According to r2SCAN, Hg6 S1 Se4 Te1 [Cm, No. 8] has a volume of 29.9 Å3/atom. At the HSE06 level, In₂AlN₃ (indium aluminum nitride) [P3̄m1, No. 164] (+0.8% biaxial strain in the (0001) plane) shows a computed E_gap of 2.11 eV. According to PET-OMAD-S (machine-learned potential), Hg1 S2 Te2 Zn3 [Cm, No. 8] has a shear sound speed (polycrystalline) of 1.954 km s⁻¹ and a θD^el of 223.2 K. At the SevenNet-0+D3(BJ) (machine-learned potential) level, BaSiS3 [C2/m] shows a Voigt–Reuss–Hill shear modulus of 11.16 GPa, a Young's modulus (Voigt–Reuss–Hill average) of 29.78 GPa, a νH of 0.334, a speed of sound (longitudinal, polycrystalline) of 3.581 km s⁻¹, a shear sound speed (polycrystalline) of 1.788 km s⁻¹ and a θD^el of 204.6 K. At the r²SCAN+SOC level, NiAs-type CrS (on the lattice of NbS) shows a density of electronic states g(E) within roughly 0.2 eV on either side of the Fermi level of 0.538 states/eV per atom, a largest local magnetic moment (spin contribution) of 3.610 Bohr magnetons and a maximum absolute m_orb over all atomic sites of 0.014 Bohr magnetons. In the lab, unstrained CrS (C2/c) shows an ordered moment of 3.4 μB (for Cr, 77 K). At the LDA level, intermetallic Ti₂PtPdIn₂ [P6̄m2, No. 187] shows a formation energy per atom of -0.57 eV atom⁻¹. At the r²SCAN+D4 level, In1 Sb1 Te3 [R3m, No. 160] (+3% shear strain between [1-100] and [0001]) shows a strain energy per atom of 0.370 meV per atom and a τ of 0.121 GPa. According to PBEsol, Cu2 In2 S1 Se1 Te2 [C2, No. 5] has a Voigt–Reuss–Hill shear modulus of 21.91 GPa, a Young's modulus (Voigt–Reuss–Hill average) of 58.44 GPa, a νH of 0.334, a speed of sound (longitudinal, polycrystalline) of 3.885 km s⁻¹, a shear sound speed (polycrystalline) of 1.941 km s⁻¹ and a θD^el of 219.4 K. According to HSE06+D3(BJ), Sc4O4I3Br [Cm] has a volume of 20.7 Å3/atom. At the r2SCAN level, BaCaAg2Te2F2 [P4mm] (at 3 GPa) shows a relative volume change of -5.111 %. According to r2SCAN, SrO₂ (strontium oxide) [C2/c, No. 15] (-2.25% biaxial strain in the (001) plane, other dimensions held) has an average nearest-neighbor distance of 1.824 angstrom, a shortest center-to-vertex distance in the O coordination polyhedron of 1.493 angstrom and a maximum first-shell bond length around oxygen of 1.493 angstrom. According to optB88-vdW, B1 C1 In2 Ir2 Ni4 [I4/mmm, No. 139] has a computed E_gap of 0.00 eV. According to optB88-vdW, Hf₃Te (hafnium telluride) [Pm3̄m, No. 221] has a density of electronic states g(E) within roughly 0.2 eV on either side of the Fermi level of 0.935 states/eV per atom and a ⟨vF⟩ of 3.526 10⁵ m/s. According to PET-MAD-S 1.6 (machine-learned potential), Fr₂YInI₆ (francium yttrium indium iodide) [Fm3̄m, No. 225] has a volume of 50.9 Å3/atom. According to r2SCAN, intermetallic CuAl₃ [P2₁/m, No. 11] has a ρ_calc of 4.101 g/cm^3, an average nearest-neighbor distance of 2.605 angstrom, a lattice parameter a of 5.471 angstrom, a b-axis length of 2.806 angstrom, a c of 8.045 angstrom and a lattice angle β of the conventional cell of 108.7 degrees. According to HSEsol+SOC, NbFeSb (niobium iron antimonide) [F4̄3m, No. 216] has a computed E_gap of 1.23 eV. In experiments on it, the band gap is 0.41 eV (room-temperature FTIR reflectance). According to vdW-DF-cx, C1 N1 V2 [Amm2, No. 38] has a volume of 9.4 Å3/atom. According to r²SCAN+D3(BJ), Ga2 In2 Se5 Te1 [Cm, No. 8] has a mean nearest-neighbour (NN) separation for selenium of 2.417 angstrom and a mean nearest-neighbour (NN) separation for tellurium of 2.604 angstrom. According to r2SCAN, Sc₂Si (scandium silicide) [P6̄2m, No. 189] (on the lattice of Ti2Si) has an average nearest-neighbor distance of 2.592 angstrom and an average distance from the Sc site to the atoms in its nearest-neighbour shell of 2.757 angstrom. According to WC, intermetallic PdCu₂Al [F4̄3m, No. 216] has a density of electronic states g(E) within roughly 0.2 eV on either side of the Fermi level of 0.315 states/eV per atom and a ⟨vF⟩ of 10.79 10⁵ m/s. According to HSE06, intermetallic ScAu₂AgGa₂ [P3̄m1, No. 164] (remark: doubtful: it includes the strain energy of another functional's geometry) has a formation energy per atom of -0.47 eV atom⁻¹. According to LDA, Br1 Cl3 Li1 Na3 [P4/mmm, No. 123] has a mean high-frequency relative permittivity of 2.779, a direction-averaged n(0) of 1.667 and an optical birefringence (extraordinary minus ordinary) of 0.001. At the PBEsol level, Ca3 S2 Te1 [P3̄m1, No. 164] shows a conduction-band effective mass of 0.38 mₑ. At the PBEsol+DMFT level, B3 C1 Fe8 [P422, No. 89] shows a computed E_gap of 0.00 eV.